DFT results

WMn$_3$B$_4$ (Pmm2) by r2SCAN → maximum local magnetic moment 2.44 μ_B, magnetisation μ$_{0M}$ 1.11 T, absolute value of the spin polarization at E$_F$ 0.00 %, E(lowest non-FM order) − E(FM) 6 meV per magnetic atom
K$_2$HgSnSe$_4$ (I-42m) by HSEsol → E$_{form}$ -0.84 eV atom⁻¹
CuCrO$_2$ (P6$_3$/mmc), gap: G0W0, wavelength: 193, period: 100, width: 30, height: 150 by r2SCAN+U with the gap of VASP's G0W0 from r2SCAN, with independent particles → film refractive index at 193 nm 2.01, extinction coefficient k of the film at 193 nm 1.38
In$_2$AlP$_3$ (I-4m2) by HSE06 → magnetic moment per atom 0.00 μB per atom
As$_2$OS$_2$ (P-1) by AMSET without the carriers' screening of phonons (r2SCAN's bands fitted to HSE06's, with spin-orbit coupling) → relative contribution of polar optical phonons to electron scattering in the pure crystal at 600 K 88 %, thermoelectric power factor (PF) anisotropy ratio, best/worst axis, with electron doping optimised for the best axis (AMSET, T = 600 K) 541.2, n-type PF_max at 600 K (AMSET, best axis) 15.9 μW/(cm K²), electrical conductivity σ calculated with AMSET for 10¹⁹ cm⁻³ electron doping at 600 K 11 S/cm, electron drift mobility μ computed using AMSET at a carrier density of 10¹⁹ cm⁻³ and 600 K 7 cm² V⁻¹ s⁻¹
BiRhTe (P2$_1$3) by phonons at Γ and the response to a field (r2SCAN) → AMSET input static dielectric constant ε$_0$ 41.4, effective polar-optical-phonon (POP) energy 20 meV
Ho$_2$O$_2$Se (P-3m1) by HSE06 → volume per atom 16.9 Å³/atom [measured: volume = 16.98 Å³/atom (diffraction)]
PdV$_2$O$_6$ (P-1), temperature: 300 by r2SCAN+U → largest eigenvalue of κ$_{lat}$ (r2SCAN+U, phonon BTE, T = 300 K) 10.67 W/(m K), average lattice thermal conductivity of the isotopically pure crystal at room temperature (BTE, r2SCAN+U) 8.08 W/(m K), r2SCAN+U BTE 4ph share of heat-carrying phonon scattering at room temperature 7.8 %, phonon mean free path at 50% cumulative lattice thermal conductivity at room temperature (BTE, r2SCAN+U) 12.1 nm, r2SCAN+U phonon thermal conductivity in the a direction at room temperature from Boltzmann transport theory 9.03 W/(m K), lattice thermal conductivity along the b axis at room temperature (BTE, r2SCAN+U) 9.83 W/(m K)
Mg$_6$Ag$_5$Tl (P4/mmm) by r2SCAN → density 6.48 g/cm^3, decomposition energy (negative if stable) 8 meV atom⁻¹, crystal binding energy relative to isolated atoms 2.40 eV atom⁻¹, DOS at the Fermi level 0.28 per eV per atom
In$_2$TeS$_4$ (I4/m) by r2SCAN → density 4.31 g/cm^3, decomposition energy (negative if stable) 47 meV atom⁻¹, crystal binding energy relative to isolated atoms 3.20 eV atom⁻¹
Zr4InGe7 (Pmm2) by r2SCAN → density 7.30 g/cm^3, decomposition energy (negative if stable) 19 meV atom⁻¹, crystal binding energy relative to isolated atoms 4.96 eV atom⁻¹, DOS at the Fermi level 0.23 per eV per atom
scheelite CaWO$_4$ by HSE06 → calculated band-gap energy 5.69 eV
ZnBeSi$_2$N$_4$ (I-4) by Boltzmann equation in r2SCAN → off-diagonal share of the lattice thermal conductivity at room temperature from r2SCAN Boltzmann transport 0.23 %, ratio of maximum to minimum directional lattice thermal conductivity at room temperature from the Boltzmann transport equation with the r2SCAN functional 1.25, κ$_{lat}$ along the lowest-conductivity axis (T = 300 K, BTE, r²SCAN) 48.90 W/(m K), average relative linewidth ⟨Γ/ω⟩ at room temperature from the r2SCAN phonon Boltzmann equation 0.35 %, lattice thermal conductivity (κ$_{xx}$ + κ$_{yy}$ + κ$_{zz}$)/3 at room temperature in r2SCAN 53.0 W/(m K)
InGeSe$_3$ (P-31m), plane: (1 0 0), donors: 10, acceptors: 10, bias: 0.3, permittivity: 4.25 by HSE06 with spin-orbit coupling → calculated offset of the lowest direct gap above the band gap 0.20 eV, electron density-of-states effective mass on the n side 0.19 m₀
delta-SrSiO$_3$ by PBE0 (remark: without LO-TO splitting) → top zone-centre optical mode 1040 cm-1
Li$_3$AlMo$_2$O$_6$(AsO$_4$)$_2$ (P-1) by HSE06 → calculated smallest direct gap 4.49 eV, calculated band gap including spin-orbit coupling 4.49 eV
Ag$_3$Cu$_3$P$_2$S$_8$ (P1) by r2SCAN+rVV10 → density 4.57 g/cm^3, decomposition energy (negative if stable) 6 meV atom⁻¹, crystal binding energy relative to isolated atoms 3.66 eV atom⁻¹
arsenopyrite-type OsAsS by r2SCAN+rVV10 → density 10.11 g/cm^3, decomposition energy (negative if stable) -45 meV atom⁻¹, crystal binding energy relative to isolated atoms 5.37 eV atom⁻¹ [measured: density = 10.03 g/cm³ (arsenopyrite type, 298 K, X-ray density)]
CaGeSe$_2$ (Pm) by r2SCAN → magnetic moment per atom 0.00 μB per atom
BiGeTe$_3$ (P-31m) by r2SCAN+rVV10 → magnetic moment per atom 0.00 μB per atom
Zn$_3$Ga$_2$O$_6$ (R3m) by r2SCAN → lattice thermal conductivity κ$_a$ at room temperature from r2SCAN BTE calculations 10.95 W/(m K), r2SCAN lattice thermal conductivity κ$_L$ in the b direction at room temperature from the phonon Boltzmann equation 10.95 W/(m K), lattice contribution to the c-axis thermal conductivity at room temperature from Boltzmann transport theory at the r2SCAN level 9.34 W/(m K), thermal-conductivity-weighted median phonon mean free path at room temperature from r2SCAN BTE calculations 26.7 nm, direction-averaged phonon thermal conductivity of the isotopically pure crystal at room temperature from the Boltzmann transport equation with r2SCAN 10.67 W/(m K), four-phonon (4ph) share of scattering among the phonons responsible for heat transport at room temperature from the Peierls–Boltzmann equation in r2SCAN 8.1 %
Cu$_4$TiSe$_4$ (P-43m) by r2SCAN → shear modulus μ 32 GPa, tensile modulus 83 GPa
Nb$_3$Rh$_7$ (C2/m) by phonons alone in r2SCAN, at 300 K → electron λ$_{mfp}$ (300 K, r2SCAN, any SOC correction applied) 5.5 nm, resistivity due to phonon scattering at room temperature, calculated with the r2SCAN functional and any correction for spin-orbit interaction 28.77 μΩ·cm
Zn3TeSe2 (Cc) by AMSET (on r2SCAN's bands) → μ$_e$ in the photodiode 549.9 cm² V⁻¹ s⁻¹, mobility μ$_p$ of holes in the photodiode material 48.2 cm² V⁻¹ s⁻¹